Simulation summary

With DFT (PBEsol), we obtain for Ca4Au4Si3Ge in R3 a mean atomic volume of 22 Å³/atom. With PET-OMAD-S (machine-learned potential), we obtain for ZnSbAs in P3m1 (biaxial ε∥ = -4.5%, (0001) plane) a mean atomic volume of 20 Å³/atom. With r2SCAN meta-GGA, we obtain for CuTiNS in R-3m (under 16 GPa) a mean atomic volume of 12 Å³/atom. Calculations on MgHgPb2As4 in I-4 with DFT (PBEsol) yield a mean atomic volume of 29 Å³/atom. Calculations on Li3NbS2Se2 in Cc (Cc-type order, 67% pairs of dissimilar atoms) with DFT (PBEsol) yield a mean atomic volume of 29 Å³/atom. Calculations on Ga2Al4As3N3 in P3m1 with r2SCAN meta-GGA yield a mean atomic volume of 16 Å³/atom. With r2SCAN meta-GGA, we obtain for HfZr2Pd4As4 in Pm (+1.5% uniaxial strain along [001]) a mean atomic volume of 18 Å³/atom. Calculations on YRu in Pm-3m with WC yield a mean atomic volume of 19 Å³/atom. Calculations on ZrPt6Ag in P4/mmm (biaxial ε∥ = +2.4%, (001) plane) with EAM (force field) yield a mean atomic volume of 16 Å³/atom. Calculations on MoRhNi2 in P4/mmm with PET-OMat-S (machine-learned potential) yield a mean atomic volume of 13 Å³/atom. With rVV10, we obtain for RbPaF6 in Cmme a mean atomic volume of 19 Å³/atom. Measurements on it find a volume of 17.73 Å³/atom (diffraction). With DFT (PBEsol), we obtain for TaRh2 in Cmcm a mean atomic volume of 15 Å³/atom. With HISS, we obtain for chromium aluminum carbide in R3m a mean atomic volume of 11 Å³/atom. Calculations on tetragonal perovskite strontium hafnate with r2SCAN meta-GGA yield a mean atomic volume of 14 Å³/atom. Calculations on Zr5TaGe4 in P4/m (biaxial ε∥ = +1%, (001) plane) with PET-OMAD-S (machine-learned potential) yield a mean atomic volume of 19 Å³/atom. With r2SCAN meta-GGA, we obtain for ScTiCu4In2 in P4/mmm (P4/mmm-type order, 67% pairs of dissimilar atoms) a mean atomic volume of 16 Å³/atom. Calculations on wurtzite magnesium telluride with WC yield a mean atomic volume of 33 Å³/atom. As measured, it has a volume of 32.42 Å³/atom (diffraction). With PBEsol+SOC, we obtain for molybdenum in Fm-3m a mean atomic volume of 16 Å³/atom. Experiment gives Mo (Im-3m) a volume of 15.57 Å³/atom (diffraction). With r2SCAN meta-GGA, we obtain for ThMn2Si2 in I4/mmm (spins up-up-down) (remark: doubtful) a mean atomic volume of 17 Å³/atom. Experiment gives ThMn2Si2 (I4/mmm) a volume of 16.70 Å³/atom (diffraction). Calculations on MgScHf in I4mm with MS0 yield a mean atomic volume of 23 Å³/atom. With vdW-DF2, we obtain for Cs3RbK2BiAs in P3m1 a mean atomic volume of 52 Å³/atom. With r2SCAN meta-GGA, we obtain for ZrMn4In in F-43m (spins parallel) (remark: doubtful) a mean atomic volume of 17 Å³/atom. With DFT (PBEsol), we obtain for V2WO8 in Cmm2 a mean atomic volume of 13 Å³/atom. Calculations on TiAg in R-3m with PET-OMat-S (machine-learned potential) yield a mean atomic volume of 17 Å³/atom. Experiment gives TiAg (P4/mmm) a volume of 17.17 Å³/atom (diffraction).